First-principles data

[DFT (r2SCAN)] CoI₄Tl₂ (P2₁): density = 5.68 g/cm³, energy above competing phases = -23 meV/atom, cohesive energy = 2.56 eV/atom
[DFT (r2SCAN)] BaN₂OW (Amm2): density = 8.51 g/cm³, cohesive energy = 6.00 eV/atom
[DFT (r2SCAN)] LiB3O5 (Pna21): formation energy = -2.55 eV per atom [observed: LiB3O5 (orthorhombic, Pna21): formation enthalpy = -2335.9 kJ/mol (298 K)]
[DFT (r2SCAN)] Co₆Zn (R3̄): formation energy = 0.03 eV per atom
[hybrid DFT (HSE06)] yellow-phase RbSnI3 (Pnma): calculated least direct gap = 2.68 eV
[DFT (r2SCAN)] BaCu₄O₈Sr (Cmmm): net magnetic moment = 0.00 μB per atom
[r²SCAN+U] BaCoO2 (P3121): spin polarisation of a current along its best direction = 0.0 %, largest altermagnetic splitting = 0.00 eV, mean altermagnetic splitting = 0.000 eV
[DFT-PBE] CeFS (P4/nmm): volume = 18.5 Å³ per atom [observed: volume = 18.58 Å³/atom (diffraction)]
[DFT (r2SCAN)] BPt₆Rh₃ (P31m): density = 17.37 g/cm³, energy above competing phases = 46 meV/atom, cohesive energy = 5.73 eV/atom, states at Fermi level = 1.06 per eV per atom
[DFT (r2SCAN)] Cu₃O₁₂Tc₄ (Im3̄): shear modulus = 105 GPa, Young's modulus = 274 GPa
[r²SCAN+U+rVV10] Br₆MnTc (Imm2): formation energy = -0.78 eV per atom
[DFT (r2SCAN)] CoNiGe2 (P21/m): volume = 13.1 Å³ per atom